Computed values

When ordered Sc0.5In0.5N [Pmm2, No. 25] is calculated with DFT-PBEsol, the lattice constant a is 3.234 Å, the lattice constant b is 4.581 Å, the lattice constant c is 9.614 Å, the density is 6.567 g/cm³ and the mean distance to the nearest neighbour is 2.248 Å.

We ran DFT-r2SCAN on La3LuO6 [P3m1] and found that its lattice constant a is 3.854 Å, its lattice constant c is 12.05 Å, its density is 7.366 g/cm³, its mean distance to the nearest neighbour is 2.352 Å, its shortest distance from Lu to its first shell of neighbours is 2.150 Å and its longest distance from Lu to its first shell of neighbours is 2.263 Å.

When Al3As2Sb [P3m1, No. 156] (pressurized to 4 GPa) is calculated with DFT-r2SCAN, the lattice constant a is 4.046 Å, the lattice constant c is 20.07 Å, the density is 4.115 g/cm³, the mean distance to the nearest neighbour is 2.464 Å, the shortest distance from Sb to its first shell of neighbours is 2.554 Å and the longest distance from Sb to its first shell of neighbours is 2.620 Å.

We ran DFT-r2SCAN on niobium disilicide [Cmcm, No. 63] and found that its lattice constant a is 3.542 Å, its lattice constant b is 14.26 Å, its lattice constant c is 3.568 Å, its density is 5.496 g/cm³, its mean distance to the nearest neighbour is 2.516 Å and its shortest distance from Nb to its first shell of neighbours is 2.629 Å. Experimentally, NbSi2 (hexagonal, P6222) has a density of 5.5 g/cm³.

We ran DFT-r2SCAN on ordered MgSi0.75Ge0.25N2 [P1, No. 1] and found that its lattice constant a is 5.029 Å, its lattice constant b is 5.327 Å, its lattice constant c is 6.493 Å, its density is 3.495 g/cm³, its mean distance to the nearest neighbour is 1.830 Å and its shortest distance from Si to its first shell of neighbours is 1.736 Å.

When BaMgPd2Zn2 [P-3m1, No. 164] is calculated with DFT-r2SCAN, the lattice constant a is 4.431 Å, the lattice constant c is 7.587 Å, the density is 6.502 g/cm³, the mean distance to the nearest neighbour is 2.777 Å, the shortest distance from Pd to its first shell of neighbours is 2.558 Å and the longest distance from Pd to its first shell of neighbours is 2.868 Å.

When alpha-Bi2SeO5 [Aem2] is calculated with r2SCAN+D3(BJ), the lattice constant a is 11.36 Å, the lattice constant b is 16.27 Å, the lattice constant c is 5.480 Å, the density is 7.567 g/cm³, the mean distance to the nearest neighbour is 1.928 Å and the shortest distance from Se to its first shell of neighbours is 1.696 Å. In the lab, it shows a = 11.425, b = 16.244, c = 5.487 Å (293 K, diffraction, on the paper's own axes).

We ran DFT-r2SCAN on TlGa3Al2P6 [P3m1, No. 156] and found that its lattice constant a is 3.909 Å, its lattice constant c is 19.43 Å, its density is 4.219 g/cm³ and its mean distance to the nearest neighbour is 2.384 Å.

We ran DFT-r2SCAN on Sr2Ca2SbBiO [I4mm] (-1% uniaxial strain along [001]) and found that its lattice constant a is 4.820 Å, its lattice constant c is 16.91 Å, its density is 5.088 g/cm³, its mean distance to the nearest neighbour is 2.774 Å, its shortest distance from Sb to its first shell of neighbours is 3.287 Å and its longest distance from Sb to its first shell of neighbours is 3.445 Å.

When ordered In0.2Ga0.4Al0.4As [I-4m2, No. 119] is calculated with DFT-HSE06, the lattice constant a is 4.076 Å, the lattice constant c is 28.87 Å, the density is 4.727 g/cm³ and the mean distance to the nearest neighbour is 2.483 Å.

We ran DFT-HSE06 on Mg5ZnTe6 [P-31m] (-1% uniaxial strain along [0001]) and found that its lattice constant a is 7.264 Å, its lattice constant c is 6.721 Å, its density is 5.150 g/cm³, its mean distance to the nearest neighbour is 2.932 Å, its shortest distance from Zn to its first shell of neighbours is 2.916 Å and its longest distance from Zn to its first shell of neighbours is 2.916 Å.

We ran DFT-r2SCAN on φ-AgIn2 (ε_biax = -3% in the (110) plane) and found that its lattice constant a is 6.904 Å, its lattice constant c is 5.564 Å, its density is 8.476 g/cm³, its mean distance to the nearest neighbour is 2.893 Å, its shortest distance from Ag to its first shell of neighbours is 2.782 Å and its longest distance from Ag to its first shell of neighbours is 3.010 Å. In the lab, unstrained AgIn2 (γ, CuAl2 type (C16), I4/mcm) shows a = 6.87, c = 5.6 Å.

We ran DFT-r2SCAN on KNa2ZnH5 [Immm, No. 71] (ε_biax = -1% in the (001) plane) and found that its lattice constant a is 3.614 Å, its lattice constant b is 5.722 Å, its lattice constant c is 11.03 Å, its density is 2.263 g/cm³, its mean distance to the nearest neighbour is 2.068 Å and its shortest distance from K to its first shell of neighbours is 2.760 Å.

When NaZr2BiTe2 [R-3m, No. 166] (pressurized to 4.5 GPa) is calculated with DFT-r2SCAN, the lattice constant a is 4.115 Å, the lattice constant c is 31.92 Å, the density is 7.127 g/cm³, the mean distance to the nearest neighbour is 2.937 Å, the shortest distance from Na to its first shell of neighbours is 3.067 Å and the longest distance from Na to its first shell of neighbours is 3.067 Å.

We ran DFT-r2SCAN on GaB2N2P [I-4m2] and found that its lattice constant a is 2.990 Å, its lattice constant c is 12.94 Å, its density is 4.315 g/cm³, its mean distance to the nearest neighbour is 1.782 Å, its shortest distance from N to its first shell of neighbours is 1.716 Å and its longest distance from N to its first shell of neighbours is 1.923 Å.

When CoTeI [Pmmn, No. 59] (pressurized to 3 GPa) is calculated with r2SCAN+rVV10, the lattice constant a is 3.738 Å, the lattice constant b is 5.027 Å, the lattice constant c is 7.663 Å, the density is 7.229 g/cm³, the mean distance to the nearest neighbour is 2.528 Å and the shortest distance from Co to its first shell of neighbours is 2.515 Å.

We ran DFT-HSE06 on MgB2C2 [Pnnm] and found that its lattice constant a is 4.608 Å, its lattice constant b is 7.214 Å, its lattice constant c is 2.759 Å, its density is 2.533 g/cm³ and its mean distance to the nearest neighbour is 1.717 Å.

We ran DFT-r2SCAN on AgCuIn2S4 [I-4, No. 82] and found that its lattice constant a is 5.671 Å, its lattice constant c is 11.36 Å, its density is 4.812 g/cm³ and its mean distance to the nearest neighbour is 2.387 Å.

We ran DFT-r2SCAN on GaAl2P3 [C222_1, No. 20] and found that its lattice constant a is 5.470 Å, its lattice constant b is 16.41 Å, its lattice constant c is 5.471 Å, its density is 2.929 g/cm³ and its mean distance to the nearest neighbour is 2.368 Å.

We ran DFT-r2SCAN on c-indium oxide (ε_biax = -1.5% in the (111) plane) and found that its lattice constant a is 10.11 Å, its density is 7.147 g/cm³, its mean distance to the nearest neighbour is 2.125 Å, its shortest distance from O to its first shell of neighbours is 2.106 Å, its longest distance from O to its first shell of neighbours is 2.260 Å and its strain normal to the (111) plane is 1.506 %. Measurements on unstrained In2O3 (D5_3, Ia-3) find a density of 7.179 g/cm³. Measurements on unstrained In2O3 (bcc cubic, Ia-3) find a = 10.118 Å.

We ran DFT-r2SCAN on NiSn [P6_3/mmc, No. 194] and found that its lattice constant a is 3.947 Å, its lattice constant c is 5.041 Å, its density is 8.664 g/cm³, its mean distance to the nearest neighbour is 2.562 Å and its mean distance from Ni to its 8 nearest neighbours is 2.583 Å. Experiment gives NiSn (P63/mmc) a = 4.089, c = 5.184 Å (NiAs type).

When LaCoH6 [R-3m] (-1% biaxial strain in the (0001) plane) is calculated with DFT-r2SCAN, the lattice constant a is 4.490 Å, the lattice constant c is 11.43 Å, the density is 5.087 g/cm³, the mean distance to the nearest neighbour is 1.636 Å, the shortest distance from H to its first shell of neighbours is 1.514 Å and the longest distance from H to its first shell of neighbours is 1.514 Å.

When MnAl2 [P4/mmm, No. 123] is calculated with DFT-r2SCAN, the lattice constant a is 4.292 Å, the lattice constant c is 2.659 Å, the density is 3.692 g/cm³, the mean distance to the nearest neighbour is 2.524 Å and the mean distance from Al to its 10 nearest neighbours is 2.755 Å.

We ran DFT-r2SCAN on Sr2TeH2 [I4/mmm, No. 139] and found that its lattice constant a is 4.171 Å, its lattice constant c is 13.02 Å, its density is 4.470 g/cm³ and its mean distance to the nearest neighbour is 2.691 Å.